crystal & symmetry & system & method & maximum site-projected spin moment [μ_B] & expt. \\
\hline
MgGeN2 & P3m1 & neutral Mg vacancy, 36-atom cell & PBEsol & 0.383 & - \\
C$_{2}$CoN$_{2}$S$_{2}$ & C2/m, No. 12 & - & rVV10 & 0.754 & ordered moment 3.02 μB (for Co, 1.5 K, neutron powder diffraction) \\